Simulation summary

When N replacing O in scheelite-type calcium molybdate (6.25% N-doped) is calculated with vdW-DF, the theoretical widest gap in the density of states around EF is 2.044 eV and the theoretical occupied-unoccupied gap is 0.645 eV. When undoped CaMoO4 (I41/a) is measured, the band gap is 4.76 eV (single crystal, optical absorption edge).
We ran DFT-HSE06 on As replacing S (site 2 of 2) in In₂ZnS₂Se₂ (P1, no. 1) (1/10 substitution) and found that its theoretical widest gap in the density of states around EF is 1.381 eV, its theoretical occupied-unoccupied gap is 1.381 eV, its net spin magnetisation per cell is 1 μB and its largest local magnetic moment (spin contribution) is 0.432 μB.
When As replacing Se (site 3 of 5) in Cd₆Se₅Te (Pm, no. 6) (1/10 substitution) is calculated with HSE03 (remark: doubtful), the theoretical widest gap in the density of states around EF is 0.625 eV, the net spin magnetisation per cell is 0.000 μB and the largest local magnetic moment (spin contribution) is 0.000 μB.
When neutral I on the Br site (site 1 of 2) in PtBr₂I₂ (P-1, no. 2) (supercell of 30 atoms) is calculated with DD-RSH-CAM, the theoretical widest gap in the density of states around EF is 1.719 eV and the theoretical occupied-unoccupied gap is 1.719 eV.
When a neutral K interstitial in KLuW2O8 (C2/c) (24-atom cell) is calculated with DFT-PBEsol, the theoretical widest gap in the density of states around EF is 2.843 eV and the theoretical occupied-unoccupied gap is 0.000 eV.
We ran DD-r²SCANH on Rb2CdSe2O6 (R-3m) and found that its theoretical widest gap in the density of states around EF is 7.132 eV and its theoretical occupied-unoccupied gap is 7.132 eV. When Rb2CdSe2O6 (R-3m) is measured, the band gap is 4.75 eV (powder, UV-vis diffuse reflectance).
We ran DFT-r2SCAN on C replacing N (next to 3 Ga and 3 In) in ScInGaN₃ (scandium indium gallium nitride) (P-3m1, no. 164) (1/24 substitution) and found that its theoretical widest gap in the density of states around EF is 1.471 eV and its theoretical occupied-unoccupied gap is 0.000 eV.
When a neutral vacant O site (site 3 of 9) in Mg₁₄Ge₅O₂₄ (Pbam, no. 55) (supercell of 86 atoms) is calculated with DFT-PBEsol, the theoretical widest gap in the density of states around EF is 2.373 eV and the theoretical occupied-unoccupied gap is 2.373 eV.
We ran HSE06+D3(BJ) on Sn2PtS3Se3 (P3m1) and found that its theoretical widest gap in the density of states around EF is 0.740 eV and its theoretical occupied-unoccupied gap is 0.740 eV.
We ran DFT-HSE06 on Ga replacing Cd in Na₂YbCdSb₂ (sodium ytterbium cadmium antimonide) (Pmc2₁, no. 26) (1/4 substitution) and found that its theoretical widest gap in the density of states around EF is 0.268 eV and its theoretical occupied-unoccupied gap is 0.000 eV.
We ran B3LYP on mullite-type Al₄Bi₂O₉ and found that its theoretical widest gap in the density of states around EF is 4.627 eV and its theoretical occupied-unoccupied gap is 4.627 eV.
When Si substituting for O in rock-salt SrO (Fm-3m) (1 in 16) is calculated with DFT-PBEsol (remark: doubtful), the theoretical widest gap in the density of states around EF is 0.959 eV. Measurements on undoped SrO (Fm-3m) find a band gap of 5.7 eV.
We ran DFT-HSE06 on Sn replacing Al (site 4 of 6) in ordered Ga₀.₂₅Al₀.₇₅As (R3m, no. 160) (1/18 substitution) and found that its theoretical widest gap in the density of states around EF is 1.456 eV, its theoretical occupied-unoccupied gap is 0.000 eV and its largest local magnetic moment (spin contribution) is 0.113 μB. When undoped Ga0.25Al0.75As (alloy, F-43m) is measured, the band gap is 2.0 eV (300 K, indirect, Schottky barrier photoresponse).
When Sb replacing P in monazite-type bismuth phosphate (1/4 substitution) is calculated with DD-RSH-CAM, the theoretical widest gap in the density of states around EF is 5.585 eV and the theoretical occupied-unoccupied gap is 5.585 eV. In the lab, undoped BiPO4 (P21/c) shows a band gap of 4.49 eV (powder, diffuse reflectance).
We ran r²SCAN+D3(BJ) on Y replacing Sr in CuSrTeF (P4/nmm, no. 129) (12.5% Y-doped) and found that its theoretical widest gap in the density of states around EF is 1.610 eV and its theoretical occupied-unoccupied gap is 0.000 eV.
When Se replacing S (site 2 of 3) in SnGeS₃ (P2₁/c, no. 14) (1/24 substitution) is calculated with HISS, the theoretical widest gap in the density of states around EF is 2.457 eV and the theoretical occupied-unoccupied gap is 2.457 eV. In experiments on undoped SnGeS3 (P21/c), the band gap is 2.23 eV.
We ran DFT-PBEsol on Cl substituting for S (next to 2 Hf and 1 Zr) in a sheet of HfZrTiS6 (5.56% Cl) and found that its theoretical widest gap in the density of states around EF is 0.713 eV and its theoretical occupied-unoccupied gap is 0.000 eV.
When Si substituting for Ge in thortveitite-type In2Ge2O7 (C2/m) (25% Si) is calculated with DFT-PBEsol, the theoretical widest gap in the density of states around EF is 2.213 eV and the theoretical occupied-unoccupied gap is 2.213 eV. In the lab, undoped In2Ge2O7 (C2/m) shows a band gap of 4.43 eV.
We ran DFT-r2SCAN on C replacing N (site 1 of 8) in ordered In₀.₂₅Ga₀.₃₇₅Al₀.₃₇₅N (R3m, no. 160) (3.12% C-doped) and found that its theoretical widest gap in the density of states around EF is 1.225 eV and its theoretical occupied-unoccupied gap is 0.000 eV.
When neutral interstitial Ar in KAuHgS₂ (potassium gold mercury sulfide) (P-1, no. 2) (supercell of 30 atoms) is calculated with PBEsol+D3(BJ), the theoretical widest gap in the density of states around EF is 1.656 eV and the theoretical occupied-unoccupied gap is 1.656 eV.
When Ga replacing Mg in MgZn₂WN₄ (magnesium zinc tungsten nitride) (I-42m, no. 121) (1/5 substitution) is calculated with DFT-r2SCAN, the theoretical widest gap in the density of states around EF is 2.736 eV and the theoretical occupied-unoccupied gap is 0.000 eV.
When a neutral vacant Cl site (next to 1 Ag) in Fr₂AgAuCl₆ (francium silver gold chloride) (I4/mmm, no. 139) (supercell of 30 atoms) is calculated with DFT-HSE06 (remark: doubtful: the moment doesn't fit the electron count, so bands are partly filled on this k-mesh), the theoretical widest gap in the density of states around EF is 0.793 eV, the theoretical occupied-unoccupied gap is 0.000 eV, the net spin magnetisation per cell is 0.644 μB and the largest local magnetic moment (spin contribution) is 0.287 μB.
When P replacing S (site 2 of 2) in GaIn₅Se₄S₂ (P3m1, no. 156) (1/6 substitution) is calculated with r²SCAN+D3(BJ), the theoretical widest gap in the density of states around EF is 0.439 eV and the theoretical occupied-unoccupied gap is 0.000 eV.
When LaGe₂TaO₈ (I-4, no. 82) is calculated with DFT-HSE06, the theoretical widest gap in the density of states around EF is 4.801 eV and the theoretical occupied-unoccupied gap is 4.801 eV.